crystal  symmetry  system  method  remark  result  experimental value
Li3Nd3W2O12  Ia-3d  -  HSE06 hybrid DFT  4f levels left out  computed band gap 4.80 eV  -
Bi2Sc3Te  Cmcm, no. 63  -  r2SCAN+rVV10  -  mean surface energy of the equilibrium shape 0.99 J/m²; flatness of the equilibrium shape 1.002; elongation of the equilibrium shape 1.07; sphericity of the equilibrium shape 0.95; formation energy of a 5 nm particle -0.839 eV per atom  -
BeHg15Cu32O64  I-4, no. 82  -  r2SCAN+U  -  net moment 0.00 μB per atom  -
Pt6PdSc  P4/mmm, no. 123  (112) surface plane  r2SCAN meta-GGA  -  surface energy 1.70 J/m²  -
TiHfN2  P4/mmm, no. 123  (110) surface plane  r2SCAN meta-GGA  on (110), O next to Hf, H to Hf and N  barrier to splitting adsorbed H2O in r2SCAN 0.22 eV; transition-state energy for splitting H2O in r2SCAN -0.526 eV  -
WBa2O5  Pnma, no. 62  -  HSE06 hybrid DFT  -  computed band gap 4.28 eV  band gap = 3.9 eV (powder, UV-vis diffuse reflectance)
MnSi15N32  R-3  (0001) surface  r2SCAN meta-GGA  -  surface energy 3.95 J/m²  -
TaZr7C8  Fm-3m, no. 225  -  r2SCAN meta-GGA  -  shear modulus 186 GPa; Young's modulus 445 GPa  -
K4Zr5O12  P-3m1  -  DD-RSH-CAM with spin-orbit coupling  -  computed excess of the least direct gap over the band gap by DD-RSH-CAM 0.00 eV  -
Mn12Sm2P7  P-6, no. 174  -  r2SCAN meta-GGA  -  energy of formation -0.75 eV per atom  -
wurtz-stannite CdAg2GeS4  -  (110) surface plane  r2SCAN+rVV10  -  surface energy 0.40 J/m²  -
Ba8Zn7TcC8O24F16  P-6, no. 174  -  r2SCAN meta-GGA  -  energy of formation -2.51 eV per atom  -
WLu2O6  P2/c, no. 13  -  r2SCAN meta-GGA  -  energy of formation -3.28 eV per atom  -
InPbLiO4  Imma, no. 74  -  r2SCAN+rVV10  -  energy of formation -1.58 eV per atom  -
Bi2TbO4Br  P4/mmm, no. 123  -  r2SCAN+D4  4f moments left out  net moment 0.00 μB per atom  -
IrNbGe  Pnma, no. 62  temperature: 1600  PET-MAD, by classical dynamics at 300 K  -  linear thermal expansion at 300 K in dynamics under a universal potential 10.3 10⁻⁶/K  -
Al2Pt2Ca  P4/nmm, no. 129  (001) surface plane  the study of adsorption in HSE06 (starting from r2SCAN's structures)  on one of two sides that nearly tie  adsorption energy of H by HSE06 -0.392 eV; adsorption energy of H less that of CO by HSE06 0.59 eV  -
Hf4NiIr  I422  -  r2SCAN meta-GGA  -  density 14.23 g/cm³; energy above competing phases 44 meV/atom; cohesive energy 6.73 eV/atom; states at Fermi level 1.24 per eV per atom  -
Ca12MnV7O32  P1  -  r2SCAN meta-GGA  -  volume 12.6 Å³ per atom  -
MoTi4Te4  I4/m, no. 87  -  r2SCAN meta-GGA  -  largest atomic moment 0.84 μB; magnetisation 0.00 T; size of the spin polarisation at Fermi level 0.00 %; lead of parallel spins over the best other order -52 meV per magnetic atom  -
Zr5GeSb3  P63/mcm, no. 193  (10-10) surface plane  learned potential, on a structure that it relaxed and DFT didn't  -  adsorption energy of CO by a learned potential, on a structure that it relaxed and DFT didn't -1.74 eV  -
IrTiSi  Pnma, no. 62  (111) surface plane  r2SCAN meta-GGA  -  surface energy 2.39 J/m²  -
NbSeOF7  Pnma, no. 62  -  r2SCAN+rVV10  -  density 3.62 g/cm³; energy above competing phases -10 meV/atom; cohesive energy 4.47 eV/atom  -
alpha-zinc diphosphide  P43212, no. 96  -  the study of doping limits (r2SCAN+rVV10, against HSE06's band edges)  -  n-type doping limit below the conduction-band bottom -0.37 eV; p-type doping limit above the valence-band top -0.32 eV; higher doping limit -0.32 eV  -